First-principles data

We ran r2SCAN meta-GGA on BaScMg$_2$ in No. 123 and found that its nearest neighbours (Sc–Mg) is 3.15 Å and its nearest neighbours (Ba–Mg) is 3.77 Å.
When BaYAgTe3 in P21/m is calculated with r2SCAN+rVV10, the volume is 33.2 Å³ per atom. In experiments on BaYAgTe3 (Cmcm), the volume is 31.42 Å³/atom (diffraction).
When HfTiMoRh in No. 99 is calculated with r2SCAN meta-GGA, the reflectance (450 nm) is 52 %, the reflectance (550 nm) is 56 %, the reflectance (633 nm) is 58 % and the reflectance (650 nm) is 58 %.
We ran HSE06 hybrid DFT on K$_2$MnSi$_4$O$_{10}$ in No. 2 and found that its calculated band gap is 4.16 eV.
When ZrCoP in No. 194 is calculated with r2SCAN meta-GGA, the interband ε2 (3 eV) is 8.4 and the interband ε2 (5 eV) is 12.
We ran r2SCAN meta-GGA on NiSnP in No. 14 and found that its volume is 16.8 Å³ per atom.
When Mg$_3$IrPd$_2$In$_3$ in No. 189 is calculated with r2SCAN meta-GGA, the absorption of a small sphere in water (400 to 700 nm) is 22 μm²/μm³ and the absorption of a small sphere in water (700 to 1350 nm) is 4.3 μm²/μm³.
When aluminum monotelluride in No. 187 is calculated with r2SCAN+rVV10, the electrons per atom (filled shells, Al 3p) is 1.9, the electrons per atom (filled shells, Te 5s) is 1.7, the band centre from the valence band top (filled shells, Te 5s) is -11.56 eV, the electrons per atom (filled shells, Te 5p) is 4.3 and the band centre from the valence band top (filled shells, Te 5p) is -3.07 eV.
We ran r2SCAN+U on Sr$_2$LaFe$_3$O$_9$ in No. 164 and found that its quadrupole coupling size (La) is 20.7 MHz and its highest NQR line (La) is 4.44 MHz.
We ran r2SCAN meta-GGA on SbP$_4$O$_{12}$ in No. 15 and found that its states at the Fermi level is 0.15 per eV per atom.
When Zr$_3$Au$_2$Al in No. 123 is calculated with r2SCAN meta-GGA, the absorption of a small sphere in water (400 to 700 nm) is 20 μm²/μm³ and the absorption of a small sphere in water (700 to 1350 nm) is 5.2 μm²/μm³.
When LaBi$_2$Sb$_2$ in No. 63 is calculated with r2SCAN+rVV10, the volume is 31.5 Å³ per atom.
We ran r2SCAN meta-GGA on MnAs$_2$ in No. 58 and found that its elastic constant (C11) is 158 GPa, its elastic constant (C12) is 41.2 GPa, its elastic constant (C13) is 61.9 GPa, its elastic constant (C22) is 180 GPa, its elastic constant (C23) is 34.7 GPa and its elastic constant (C33) is 77.1 GPa.
We ran r2SCAN meta-GGA on Zr$_3$Ru$_2$Cu in No. 123 and found that its wavelength (dip in reflectance) is 410 nm and its reflectance (dip in reflectance) is 42 %.
We ran r2SCAN meta-GGA on Fe3Ir in P4/mmm and found that its sizes of spin moments (with spin-orbit coupling, Ir) is 0.82 μB and its net spin moment (with spin-orbit coupling) is 9.54 μB per formula unit.
We ran r2SCAN meta-GGA on Ca$_2$RuCu$_3$Ga$_4$ in No. 115 and found that its interband ε2 (3 eV) is 8.2 and its interband ε2 (5 eV) is 6.6.